In the lab, Rh2O3 (R-3c) shows an optical gap of 1.22 eV (Rh2O3-I, corundum, indirect, weak transition near 830 nm, reflectance). Within PBE, Rh2O3 in R-3c is found to have a calculated VBM–CBM gap of 0.51 eV.

ordered AgCl0.6Br0.4 in Immm, No. 71 was studied in HSE06@PBE, where its calculated VBM–CBM gap equals 2.13 eV.

Experiment gives bulk Ni (Fm-3m) a band gap of 0 eV (a metal, no gap). A (001)-oriented surface of fcc nickel (slab thickness = 5.2 Å) was studied in PBE, where its calculated VBM–CBM gap equals 0.00 eV.

A (11-20)-oriented surface of ordered Mg0.25Cd0.25Zn0.5O in P3m1, No. 156 (slab thickness = 8.4 Å) was studied in HSE06, where its calculated VBM–CBM gap equals 2.72 eV.

A nanosheet of BiSbSe3 in R3m, No. 160 (1 monolayer) was studied in LDA, where its calculated VBM–CBM gap equals 0.69 eV.

In3P2As in C222_1, No. 20 was studied in HSE06+D3(BJ), where its calculated VBM–CBM gap equals 0.85 eV.

CuLiClBr in P3m1, No. 156 was studied in HSE06, where its calculated VBM–CBM gap equals 3.20 eV.

Within vdW-DF, a sheet of SnPtSe4 in C2/m (1 layer) is found to have a calculated VBM–CBM gap of 0.84 eV.

Within PBE, a (11-20)-oriented surface of AlInScN3 in P3m1, No. 156 (slab thickness = 6.3 Å) is found to have a calculated VBM–CBM gap of 0.18 eV.

MoZrS4 in Cm, No. 8 was studied in PBE, where its calculated VBM–CBM gap equals 0.00 eV.

In the lab, bulk TaSi2 (P6422) shows a band gap of 0 eV (a metal, no gap). The (101) surface of TaSi2 in I4/mmm (9.1 Å film) was studied in r2SCAN, where its calculated VBM–CBM gap equals 0.00 eV.

Within HSE06, a nanosheet of arsenic nitride is found to have a calculated VBM–CBM gap of 2.88 eV.

Within LDA, a (11-20)-oriented surface of ordered Ta0.5Nb0.5N in P-6m2, No. 187 (slab thickness = 7.3 Å) is found to have a calculated VBM–CBM gap of 0.00 eV.

Within HSE06@PBE, ordered Si1.5Ge0.5N2O in P1, No. 1 is found to have a calculated VBM–CBM gap of 5.88 eV.

ordered Sc0.75In0.125Ga0.125N in Immm, No. 71 was studied in LDA, where its calculated VBM–CBM gap equals 0.49 eV.

Within PBE, Mg2SO in P4/mmm, No. 123 is found to have a calculated VBM–CBM gap of 3.21 eV.